Calculated properties

ilmenite-type MnSnO3 (R-3, No. 148), +0.75% strain applied along the [1-100] axis
functional: DFT-LDA
net magnetization: 0.00 μB/atom

tetragonal PdCoPt3Ni3 (P-4m2, No. 115)
functional: r²SCAN
net magnetization: 0.75 μB/atom

rhombohedral LaFe2BiO6 (R32, No. 155)
functional: GGA-PBE
net magnetization: 0.64 μB/atom

tetragonal MnNiAl2 (P4/mmm, No. 123)
functional: DFT-LDA
net magnetization: 0.48 μB/atom
experimental value: Ni0.5Mn0.5Al (alloy, Pm-3m): saturation moment per atom 0.385 μB (4 K, vibrating sample magnetometry)